When orthorhombic VTiO4 (#47) (under biaxial strain of -1.5% in the (001) plane) is calculated with DFT (r2SCAN), the density of states within about 0.4 eV of the Fermi level is 0.302 states/eV per atom, the spin polarisation near the Fermi level is 99.43 % and the largest spin moment on one atom is 1.115 μB.
When trigonal MoHf5CN5 (#156) (at a pressure of 8 GPa) is calculated with DFT-PBEsol, the density of states within about 0.4 eV of the Fermi level is 0.354 states/eV per atom.
In experiments on BaMn2As2 (ThCr2Si2 type, I4/mmm), the ordered moment is 3.9 μB (for Mn). When BaMn2As2 (I4/mmm) (spins alternating (110) planes) is calculated with AM05, the density of states within about 0.4 eV of the Fermi level is 0.419 states/eV per atom and the largest spin moment on one atom is 3.637 μB.
We ran SCAN on hexagonal ReMo2TiS8 (#187) ([11-20], [1-100] shear strain component = +4.5%) (remark: doubtful) and found that its density of states within about 0.4 eV of the Fermi level is 0.255 states/eV per atom.